DFT results

formula	space group	case	theory	calculated smallest valence-to-conduction band gap at the same k-point [eV]	lab value
zincblende BP(110) slab	-	6.4 Å slab	LAK	1.994	BP (F-43m): smallest direct gap 4.25 eV (film, photo- and electroreflectance)
yttrium niobium oxide (YNbO₄)	#13	(001)-oriented surface, 5.3 Å slab	HSE06@PBE	5.966	bulk YNbO4 (C2/c): band gap 4.1 eV (powder, absorption edge and luminescence excitation)